SrMo2Si2C [P4/mmm], +1.2% shear strain between [100] and [001] by HSE → calculated band-gap energy 0.00 eV
Zn3BeTe4 [R3m] by HSE → calculated band-gap energy 2.61 eV
TaLiNa2O4 [Cm] by HSE → calculated band-gap energy 4.36 eV
AgRh2Ca2 [C2/m] by PBEsol+DMFT → calculated band-gap energy 0.00 eV
Ca2N2Cl [C2/c] by HSE (remark: doubtful: a missing or small moment may come from starting with too little spin, or none) → calculated band-gap energy 0.00 eV
In2ZnCu2Se3S2 [Cm] by r²SCAN+rVV10 → calculated band-gap energy 0.27 eV
LaPd5P [P4/mmm] by HISS+SOC → calculated band-gap energy 0.00 eV
CaZnPH [R-3m] by HSE → calculated band-gap energy 1.56 eV
VHfCS [P-6m2] by HSE → calculated band-gap energy 0.00 eV
BiSb3SeTe5 [Pm], in the InSb3SeTe5 lattice by optB86b-vdW (remark: doubtful: the gap is so narrow that the bands may be crossed or inverted) → calculated band-gap energy 0.03 eV
ordered Hf0.5Zr0.5Co2 [F-43m] by LDA → calculated band-gap energy 0.00 eV
Ga3NSb2 [F222] by HSE → calculated band-gap energy 0.00 eV
Nb3MoC2N2 [P4/mmm] by GGA-PBEsol → calculated band-gap energy 0.00 eV
Te2Se [R3m] by MN15 → calculated band-gap energy 1.79 eV
GaV3O6 [R3] by HISS (remark: doubtful) → calculated band-gap energy 3.33 eV
nickel monosilicide (NiSi) [C2/m] by HSE12s → calculated band-gap energy 0.00 eV [experimental value: NiSi (Pnma): band gap 0 eV (a metal, no gap)]